- Ti₃Pb [P6₃/mmc, No. 194], (0001)-oriented surface, 9.5 Å film: EAM (force field) surface energy 0.9 J/m²
- Cs₂MnF₆ [Fm3̄m, No. 225], neutral V_{F}, 36-atom cell: PBE+U net spin magnetic moment per cell 13 Bohr magnetons, largest local spin magnetic moment μ_spin 3.699 Bohr magnetons
- Hf₅CN₄ [R3̄m, No. 166]: DFT-PBE lattice constant a 3.225 Å, lattice parameter c 39.47 Å
- hexagonal Ag2O [P-3m1]: r²SCAN+D3(BJ) DOS near EF (about ±0.4 eV) 0.532 states/eV per atom
- Ba₂SrSnHf₄O₁₂ [I4/mmm, No. 139]: DFT-PBE (remark: doubtful: the cell and its end members may not have kept one structure) mixing enthalpy with respect to P4/mmm BaSrHf₂O₆ and P4/mmm BaSnHf₂O₆ -0.824 meV/atom
- SnSb₂Te₄ [R3̄m, No. 166]: rev-vdW-DF2 atomic volume 33 Å³/atom [expt.: volume 31.94 Å³/atom (diffraction)]
- Mo, (1 1 0)-oriented surface, 15.6 Å film: MACE-MPA-0 (machine-learned potential) surface energy 2.8 J/m² [expt.: Mo (Im-3m): mean surface energy 1.96 J/m² (solid at melting point)]
- W₄SeS₇, neutral V_{S} (site 3 of 3) in a sheet, 36-atom cell: HSE06@PBE (remark: doubtful) electron affinity χ 4.0 eV
- SiGeN₂O [P2₁, No. 4]: DFT-PBEsol (remark: doubtful: it includes the strain energy of another functional's geometry) heat of formation -1.2 eV/atom
- Cu4Zn [I4/m], (110) surface, 4.1 Å film: r²SCAN+D4 theoretical electronic band gap 0.0 eV
- stishovite (SiO₂), (0 0 1)-oriented surface, 4.0 Å film: DFT-PBE surface energy 2.9 J/m² [expt.: SiO2 (phase not stated): mean surface energy 0.287 J/m² (surface free energy in vacuo)]
- B1 YSb, (0 0 1)-oriented surface, 6.1 Å film: revPBE electron work function 3.6 eV
- Th₄As₃PTe₄ [I4̄2m, No. 121]: SevenNet-l3i5 (machine-learned potential) (remark: doubtful: the cell and its end members may not have kept one structure) mixing enthalpy with respect to P4/nmm ThAsTe and P4/nmm ThPTe -2.258 meV/atom
- 1T-HfSe₂, two-dimensional crystal, 4 layers: CHGNet 0.3.0+D3(BJ) (machine-learned potential) cleavage energy 0.5 J/m²
- rocksalt HfC, (1 1 0)-oriented surface, 8.2 Å film: WC theoretical electronic band gap 0.0 eV
- PtNiCu₂ [Pmm2, No. 25]: MACE-MPA-0 (machine-learned potential) G_VRH 62.90 GPa, Hill-averaged Young's modulus 167.8 GPa, Poisson's ratio (Voigt–Reuss–Hill average) 0.334, polycrystalline longitudinal sound velocity 4.507 km s⁻¹, polycrystalline transverse sound velocity 2.251 km s⁻¹, Debye temperature derived from elastic moduli 321.9 K
- Bi₂InSbS₂Te₄ [Pm, No. 6]: PBE+D3(BJ) mh* (harmonic average over directions) 0.207 mₑ, G_VRH 18.06 GPa, Hill-averaged Young's modulus 46.26 GPa, highest Γ-point phonon frequency of the simulation cell 204.4 cm-1, mixing enthalpy with respect to R3m BiSbSTe₂ and R3m BiInSTe₂ -5.215 meV/atom, Poisson's ratio (Voigt–Reuss–Hill average) 0.281
- GaAlNP [R3m, No. 160], (112̄0)-oriented surface, 5.3 Å film: DFT-PBE valence band maximum below the vacuum level 5.3 eV
- GaN, slab model of the (110) surface, about 11 Å thick, with Al for the outermost Ga: PBE0@PBE electron affinity χ 3.1 eV
- In, slab model of the (001) surface, about 7 Å thick, with Ni for the outermost In: DFT-PBE electron work function 4.1 eV
- TaMo [Cmmm, No. 65], (1 0 0)-oriented surface, 9.6 Å film: DFT-PBE DOS near EF (about ±0.2 eV) 1.212 states/eV per atom
- YSc₂InN₄ [I4̄m2, No. 119], (1 0 0)-oriented surface, 11.7 Å film: PET-OMAD-S (machine-learned potential) surface energy 1.0 J/m²
- SnSeS [Imma, No. 74], (1 1 0)-oriented surface, 10.6 Å film: DFT-PBE valence band maximum below the vacuum level 5.8 eV
- anti-CdI2-type Ti₂O [P3̄m1, No. 164], (101̄0)-oriented surface, 10.3 Å film: DFT (LDA) (remark: doubtful: it includes the strain energy of another functional's geometry) surface energy 3.0 J/m²